First-principles data

Q: What does PET-MAD-S 1.6 (machine-learned potential) give for RbAgC<sub>2</sub> in P4<sub>2</sub>/mmc?
A: The bulk modulus is 26 GPa.

Q: What does GAM give for Ga<sub>2</sub>AlAs<sub>2</sub>P in P3m1?
A: The bulk modulus is 63 GPa.

Q: What does DFT-PBEsol give for CdSiH6 in R-3?
A: The bulk modulus is 23 GPa.

Task: estimate the DFT-PBEsol result for CuGaCl3Br in P1.
Answer: bulk modulus 8 GPa

Measurements on unstrained NiTe2 (P-3m1) find a bulk modulus of 53.3 GPa (synchrotron powder XRD at room temperature).
Q: What does PET-MAD-S 1.6 (machine-learned potential) give for NiTe2 in Pa-3 (on the lattice of PdTe2)?
A: The bulk modulus is 34 GPa.

Task: estimate the MACE-MPA-0 (machine-learned potential) result for NbGe<sub>2</sub>O<sub>6</sub> in P-31m.
Answer: bulk modulus 187 GPa

Q: What does MEAM (force field) give for CrCo<sub>5</sub> in P4/mmm?
A: The bulk modulus is 195 GPa.

Task: estimate the PET-OMat-S (machine-learned potential) result for AlFeNi<sub>2</sub>C in P4/mmm.
Answer: bulk modulus 208 GPa

Task: estimate the MACE-MPA-0 (machine-learned potential) result for Sr<sub>3</sub>Cd<sub>2</sub>O<sub>5</sub> in Immm.
Answer: bulk modulus 78 GPa

Task: estimate the MACE-MPA-0 (machine-learned potential) result for Zn<sub>2</sub>PbAs<sub>3</sub> in Cm.
Answer: bulk modulus 53 GPa

Task: estimate the PET-OMAD-S (machine-learned potential) result for LuWO4 in Cmmm (remark: doubtful: it relaxed to a cell whose proportions differ from the given one's by over 8%).
Answer: bulk modulus 169 GPa

Task: estimate the DFT-PBEsol result for Sr2OsBiO6 in R-3 (on the lattice of Ba2OsBiO6).
Answer: bulk modulus 102 GPa

Task: estimate the PBE0 result for Be<sub>3</sub>HgS<sub>4</sub> in P-43m.
Answer: bulk modulus 87 GPa

Task: estimate the DFT-PBEsol result for Zr<sub>3</sub>NbCN<sub>3</sub> in P4/mmm.
Answer: bulk modulus 278 GPa

Q: What does SevenNet-l3i5 (machine-learned potential) give for RuCo<sub>2</sub>PdNi<sub>4</sub> in P-4m2?
A: The bulk modulus is 217 GPa.

Task: estimate the PET-OMat-S (machine-learned potential) result for ZrCo<sub>6</sub>Ge<sub>4</sub>Si<sub>2</sub> in P-6m2.
Answer: bulk modulus 178 GPa